Computed values

Within PET-OMat-S (machine-learned potential), NbMnSi (P-62m) is found to have an average volume per atom of 14.0 Å³/atom. Experiment gives NbMnSi (P-62m) a volume of 14.07 Å³/atom (diffraction). rocksalt NaH was studied in DFT-HSE06, where its computed band-gap energy equals 4.87 eV. LiPF6 (R-3) was studied in DFT-PBE, where its computed smallest direct gap equals 7.619 eV. Within DFT-r2SCAN, ZrTiSi4 (F222) is found to have a D(E) averaged from about 0.2 eV below to about 0.2 eV above EF of 0.324 states/eV per atom. rutile ZnF2 was studied in HSE06@PBE, where its computed smallest direct gap equals 6.093 eV. Experimentally, ZnF2 (P42/mnm) has a band gap of 7.0 eV. rock-salt SiC (Fm-3m) was studied in DFT-PBE, where its average volume per atom equals 8.4 Å³/atom. As measured, SiC (R3m) has a volume of 10.33 Å³/atom (diffraction). Within DFT-r2SCAN, PbSn4S2Te3 (I4mm) is found to have an average volume per atom of 30.5 Å³/atom. LuBiAl2O6 (R3) was studied in DFT-PBE, where its formation energy per atom equals -2.64 eV atom⁻¹. wolframite-type ScTaO4 was studied in r²SCANh, where its computed smallest direct gap equals 5.528 eV. 15R-ZnS (R3m) was studied in DFT-PBE, where its E − E(P63mc) equals -0.31 meV/atom. Zn3In2O6 (P3m1) was studied in PBE+D3 (remark: doubtful: it includes the strain energy of another functional's geometry), where its formation energy per atom equals -1.46 eV atom⁻¹. PtPd2NiSi4 (Pm) was studied in PET-OMat-S (machine-learned potential), where its average volume per atom equals 14.4 Å³/atom. TaWS4 (P-6m2) (in the unit cell of TaWSe4) was studied in LDA+SOC, where its D(E) averaged from about 0.2 eV below to about 0.2 eV above EF equals 0.407 states/eV per atom. InGa3S4 (P3m1) was studied in PBE+D3(BJ), where its direction-averaged hole mass mh (harmonic mean) equals 0.370 m₀. Within DFT-PBEsol, Y3AlO6 (Cm) ((001) plane strained biaxially by -2.4%) (remark: doubtful) is found to have a direction-averaged hole mass mh (harmonic mean) of 3.362 m₀. MgZrO3 (Cm) was studied in HSE06@PBE, where its computed band-gap energy equals 4.94 eV. Within DFT-PBEsol, Sn3PtS7Se (R3m) ([0001] axis strained uniaxially by +1%) (remark: doubtful) is found to have an orientationally averaged electronic relative permittivity εr,∞ of 8.275 and a n∞ (orientational average) of 2.877. Within DFT (LDA), CdZnSeTe (Pmm2) (under biaxial strain of +2% in the (001) plane, other dimensions fixed) is found to have a lowest optical phonon frequency at Γ (imaginary shown as negative) of 51.20 cm^-1. Within PET-OMat-S (machine-learned potential), YScInN3 (Cm) is found to have an average volume per atom of 13.2 Å³/atom. Within RPBE, zincblende InP (F-43m) ((001) plane strained biaxially by +1.5%) is found to have a lowest optical phonon frequency at Γ (imaginary shown as negative) of 267.4 cm^-1. Within DFT (LDA), a nanosheet of GePH6F is found to have a direction-averaged hole mass mh (harmonic mean) of 3.541 m₀. Within GW (G0W0@PBE), cubic BaTiO3 (Pm-3m) is found to have a computed band-gap energy of 3.02 eV. As measured, it has a band gap of 3.41 eV (thermal gap from high-temperature equilibrium conductivity (above 600 C), conductivity minimum vs PO2). A nanosheet of MoSnSe4 was studied in DFT-PBEsol, where its average distance from each atom to its closest neighbor equals 2.555 Å, its vertical distance between the top and bottom atoms equals 3.130 Å, its unit-cell parameter a equals 3.446 Å, its unit-cell parameter b equals 6.829 Å and its Mo-site bond length averaged over the 6 nearest neighbours equals 2.533 Å. Within r²SCAN+D3(BJ)-ATM, NbV2O6 (P-3m1) (in the unit cell of NbZr2O6) is found to have a spin polarisation in the vicinity of the Fermi level of 100 % and a largest local magnetic moment (spin contribution) of 1.350 μB.